Calculations on beta-GaS (space group P63/mmc, #194) with DFT (r2SCAN) yield a polycrystalline shear modulus G of 17.0 GPa, a Young's modulus of a randomly oriented polycrystal of 41.5 GPa, an orientation-averaged Poisson's ratio of 0.217, a second-order elastic constant C11 of 118 GPa, a second-order elastic constant C12 of 29.7 GPa and a second-order elastic constant C13 of 5.0 GPa. Experiment gives GaS (P63/mmc) a C11 of 157 GPa (β, single crystal, Brillouin scattering), a C12 of 33.4 GPa (Brillouin scattering by Polian et al.) and a C13 of 15 GPa (β, single crystal, Brillouin scattering).
With PBE+D3, we obtain for fluorite-type Cl2Sr (space group Fm-3m, #225) a polycrystalline shear modulus G of 14.4 GPa, a Young's modulus of a randomly oriented polycrystal of 38.1 GPa, an orientation-averaged Poisson's ratio of 0.327, a second-order elastic constant C11 of 71.4 GPa, a second-order elastic constant C12 of 19.3 GPa and a second-order elastic constant C13 of 19.3 GPa. In experiments on it, the shear modulus is 14.41 GPa (fluorite, single crystal, 298 K, isotropic Hill average from single-crystal elastic constants, Brillouin scattering), the Poisson's ratio is 0.313 (fluorite, 300 K, Hill average of single-crystal constants, pulse ultrasonic elastic constants), the C11 is 70.2 GPa (195 K, ultrasonic pulse echo) and the C12 is 16.4 GPa (195 K, ultrasonic pulse echo).
With optB88-vdW, we obtain for C54 TiSi2 (space group Fddd) a polycrystalline shear modulus G of 106 GPa, a Young's modulus of a randomly oriented polycrystal of 251 GPa, an orientation-averaged Poisson's ratio of 0.188, a second-order elastic constant C11 of 286 GPa, a second-order elastic constant C12 of 25.8 GPa and a second-order elastic constant C13 of 85.1 GPa. When TiSi2 (Fddd) is measured, the shear modulus is 116.9 GPa (single crystal, Hill average of Nakamura's measured elastic constants), the Young's modulus is 264 GPa (293 K) and the Poisson's ratio is 0.188 (single crystal, Hill average of Nakamura's measured elastic constants).
With r²SCAN+rVV10, we obtain for AlHO2 (space group Pmn21, #31) a polycrystalline shear modulus G of 152 GPa, a Young's modulus of a randomly oriented polycrystal of 355 GPa, an orientation-averaged Poisson's ratio of 0.170, a second-order elastic constant C11 of 440 GPa, a second-order elastic constant C12 of 74.9 GPa and a second-order elastic constant C13 of 103 GPa. As measured, AlHO2 (Pmn21) has a shear modulus of 145.2 GPa (single crystal, Brillouin scattering).
With HSEsol, we obtain for CdSb (space group Pbca) a polycrystalline shear modulus G of 24.3 GPa, a Young's modulus of a randomly oriented polycrystal of 62.9 GPa, an orientation-averaged Poisson's ratio of 0.294, a second-order elastic constant C11 of 79.7 GPa, a second-order elastic constant C12 of 36.8 GPa and a second-order elastic constant C13 of 30.3 GPa.
Calculations on cubic ClNaO3 with DFT-PBEsol yield a polycrystalline shear modulus G of 13.9 GPa, a Young's modulus of a randomly oriented polycrystal of 35.5 GPa, an orientation-averaged Poisson's ratio of 0.273, a second-order elastic constant C11 of 49.8 GPa, a second-order elastic constant C12 of 14.2 GPa and a second-order elastic constant C13 of 14.2 GPa. Measurements on it find a shear modulus of 13.8 GPa (cubic, 298 K, Hill average of single-crystal constants, ultrasonic pulse), a Poisson's ratio of 0.271 (cubic, 298 K, Hill average of single-crystal constants, ultrasonic pulse), a C11 of 48.9 GPa (single crystal, 299 K) and a C12 of 14.1 GPa (single crystal, 293 K, ultrasonic).
With MS2, we obtain for Bi2Ge3O9 (space group P63/m, #176) a polycrystalline shear modulus G of 32.6 GPa, a Young's modulus of a randomly oriented polycrystal of 79.9 GPa, an orientation-averaged Poisson's ratio of 0.225, a second-order elastic constant C11 of 106 GPa, a second-order elastic constant C12 of 17.0 GPa and a second-order elastic constant C13 of 29.9 GPa.
With vdW-DF3-opt2, we obtain for MnP-type CoP a polycrystalline shear modulus G of 113 GPa, a Young's modulus of a randomly oriented polycrystal of 285 GPa, an orientation-averaged Poisson's ratio of 0.263, a second-order elastic constant C11 of 359 GPa, a second-order elastic constant C12 of 142 GPa and a second-order elastic constant C13 of 123 GPa.